Calculated properties

ZrTiSi (P4/nmm)
functional: r2SCAN
lattice parameter along the a axis: 3.796 Å
unit-cell edge length c: 7.338 Å
mass per unit volume: 5.250 g/cm^3
average nearest-neighbor distance ⟨d_NN⟩: 2.713 Å
shortest nearest-neighbor distance: 2.678 Å

orthorhombic FeB (Cmcm, #63), Be replacing Fe (BeFe), sublattice concentration 1/12
functional: r2SCAN
lattice parameter along the a axis: 2.897 Å
b-axis lattice constant: 7.524 Å
unit-cell edge length c: 2.916 Å
average nearest-neighbor distance at the 7-coordinate dopant site: 2.156 Å
per-atom volume change ΔV/V_0: -1.350 %

rhombohedral CaYB2O6 (R-3, #148), C replacing B (CB), sublattice concentration 1/8
functional: r2SCAN
lattice parameter along the a axis: 5.016 Å
unit-cell edge length c: 16.91 Å
average nearest-neighbor distance at the 3-coordinate dopant site: 1.290 Å
per-atom volume change ΔV/V_0: -0.291 %

rhombohedral Rh3In3Ga (R-3m, #166), Ag replacing In (AgIn), 16.7% Ag-doped
functional: r2SCAN
lattice parameter along the a axis: 8.724 Å
unit-cell edge length c: 5.534 Å
average nearest-neighbor distance at the 6-coordinate dopant site: 2.748 Å
per-atom volume change ΔV/V_0: -1.024 %

monoclinic W2Mo (C2/m, #12)
functional: r2SCAN
lattice parameter along the a axis: 4.468 Å
b-axis lattice constant: 13.43 Å
unit-cell edge length c: 3.164 Å

tetragonal Mn7PdN2 (P4/mmm, #123), C replacing N (CN), sublattice concentration 1/8
functional: PBEsol
remark: doubtful
lattice parameter along the a axis: 3.702 Å
unit-cell edge length c: 7.679 Å
average nearest-neighbor distance at the 6-coordinate dopant site: 1.891 Å
per-atom volume change ΔV/V_0: 0.309 %

tetragonal LaMnRhGe2 (I-4m2, #119), Pt replacing Rh (PtRh), sublattice concentration 1/6
functional: PBEsol
lattice parameter along the a axis: 4.105 Å
unit-cell edge length c: 10.70 Å
average nearest-neighbor distance at the 4-coordinate dopant site: 2.496 Å
per-atom volume change ΔV/V_0: 0.379 %

AcSCl (F-43m)
functional: HSE06
lattice parameter along the a axis: 7.040 Å
mass per unit volume: 5.607 g/cm^3
average nearest-neighbor distance ⟨d_NN⟩: 3.048 Å
shortest nearest-neighbor distance: 3.048 Å

monoclinic MgPb4Se5 (C2/m, #12)
functional: HSE06
lattice parameter along the a axis: 7.376 Å
b-axis lattice constant: 4.258 Å
unit-cell edge length c: 17.73 Å

cubic TiAl3, Sn replacing Al (SnAl), sublattice concentration 1/24
functional: r2SCAN
lattice parameter along the a axis: 3.977 Å
average nearest-neighbor distance at the 12-coordinate dopant site: 2.870 Å
per-atom volume change ΔV/V_0: 1.583 %

CNAS (Ca3Al3Si2NbO14), Ge replacing Al (GeAl), sublattice concentration 1/6
functional: HSE06
lattice parameter along the a axis: 8.010 Å
unit-cell edge length c: 4.962 Å
average nearest-neighbor distance at the 4-coordinate dopant site: 1.796 Å
per-atom volume change ΔV/V_0: 0.724 %

Ta4Nb3V (P4/mmm), Mo substituting for Nb (14-fold site), 1 in 12
functional: r2SCAN
lattice parameter along the a axis: 3.266 Å
unit-cell edge length c: 13.04 Å
average nearest-neighbor distance at the 14-coordinate dopant site: 3.004 Å
per-atom volume change ΔV/V_0: -0.502 %

tetragonal ordered Mg0.5Zn0.5Se (I-42d, #122), Ag replacing Mg (AgMg), sublattice concentration 1/8
functional: r2SCAN
lattice parameter along the a axis: 5.787 Å
unit-cell edge length c: 11.68 Å
average nearest-neighbor distance at the 4-coordinate dopant site: 2.617 Å
per-atom volume change ΔV/V_0: 0.062 %

rhombohedral Li2TiTeO6 (R3, #146), Cd replacing Li (CdLi) (3-fold site), sublattice concentration 1/8
functional: r2SCAN
lattice parameter along the a axis: 5.133 Å
unit-cell edge length c: 13.46 Å
average nearest-neighbor distance at the 3-coordinate dopant site: 2.129 Å
per-atom volume change ΔV/V_0: 3.923 %

Mg2Cd2STe3 (Pm), Cl substituting for S, 1 in 4
functional: PBEsol
lattice parameter along the a axis: 7.731 Å
b-axis lattice constant: 4.521 Å
unit-cell edge length c: 7.693 Å
average nearest-neighbor distance at the 4-coordinate dopant site: 2.984 Å
per-atom volume change ΔV/V_0: 2.630 %

cubic NiSeS (P2_13, #198), Pd replacing Ni (PdNi), sublattice concentration 1/8
functional: r2SCAN
lattice parameter along the a axis: 5.807 Å
average nearest-neighbor distance at the 6-coordinate dopant site: 2.526 Å
per-atom volume change ΔV/V_0: 2.232 %

rhombohedral KZn2BO3Br2 (R32, #155)
functional: r2SCAN
lattice parameter along the a axis: 4.967 Å
unit-cell edge length c: 28.37 Å
experimental value: a = 4.962, c = 28.199 Å (293 K, X-ray diffraction)

In7P6Sb (P1), Se substituting for P (site 4 of 6), 1 in 12
functional: r2SCAN
lattice parameter along the a axis: 4.278 Å
b-axis lattice constant: 7.377 Å
unit-cell edge length c: 12.80 Å
average nearest-neighbor distance at the 4-coordinate dopant site: 2.742 Å
per-atom volume change ΔV/V_0: 2.067 %

monoclinic Ag2CO3 (P2_1/m, #11), Bi replacing Ag (BiAg), sublattice concentration 1/12
functional: PBEsol
lattice parameter along the a axis: 3.309 Å
b-axis lattice constant: 9.612 Å
unit-cell edge length c: 5.301 Å
average nearest-neighbor distance at the 3-coordinate dopant site: 2.414 Å
per-atom volume change ΔV/V_0: 9.931 %

hexagonal Ni2Ge (P-62m, #189), Al replacing Ge (AlGe) (site 1 of 2), sublattice concentration 1/9
functional: r2SCAN
lattice parameter along the a axis: 6.553 Å
unit-cell edge length c: 2.807 Å
average nearest-neighbor distance at the 9-coordinate dopant site: 2.400 Å
per-atom volume change ΔV/V_0: -1.043 %

orthorhombic Pd6NiAl2 (Fmmm, #69)
functional: r2SCAN
lattice parameter along the a axis: 4.018 Å
b-axis lattice constant: 10.32 Å
unit-cell edge length c: 12.15 Å
mass per unit volume: 9.901 g/cm^3
average nearest-neighbor distance ⟨d_NN⟩: 2.535 Å
shortest nearest-neighbor distance: 2.512 Å

cubic Ba2IrMnO6 (Fm-3m, #225)
functional: r2SCAN
lattice parameter along the a axis: 8.030 Å

beta-BeO
functional: r2SCAN
lattice parameter along the a axis: 4.604 Å
unit-cell edge length c: 2.683 Å
experimental value: a = 4.75, c = 2.74 Å (β, high-temperature phase, prepared at 2100 C, X-ray diffraction)

triclinic In2GaAl3As6 (P1, #1)
functional: r2SCAN
lattice parameter along the a axis: 4.106 Å
b-axis lattice constant: 8.222 Å
unit-cell edge length c: 9.200 Å